We ran r2SCAN+rVV10 on rhombohedral cadmium(II) chloride (R3̄m) and found that its atomic volume is 24.5 A^3/atom. Experimentally, CdCl2 (R-3m) has a volume of 24.94 Å³/atom (diffraction).
When tetragonal SnHfC₂ (P4̄m2) is calculated with PET-OMat-S (machine-learned potential), the atomic volume is 16.4 A^3/atom.
We ran MACE-MPA-0 (machine-learned potential) on tetragonal ordered HfGe₀.₅Si₀.₅O₄ (I4̄m2) and found that its atomic volume is 11.4 A^3/atom.
We ran CHGNet 0.3.0 (machine-learned potential) on alpha-sodium metaaluminate (R3̄m) and found that its atomic volume is 9.8 A^3/atom.
We ran PBE on Ca3SiO (Pm-3m) and found that its atomic volume is 20.9 A^3/atom. Measurements on Ca3SiO (Pnma) find a volume of 20.98 Å³/atom (diffraction).
When tetragonal ordered Cs₀.₂₅Rb₀.₇₅Br₀.₅I₀.₅ (I4mm) is calculated with revPBE, the atomic volume is 46.7 A^3/atom.
When orthorhombic ordered Cd₀.₄Hg₀.₆Se₀.₂Te₀.₈ (Imm2) is calculated with PBE, the atomic volume is 35.8 A^3/atom.
When orthorhombic Pd₃Rb₂Se₄ (Fddd) is calculated with PBE, the atomic volume is 28.7 A^3/atom.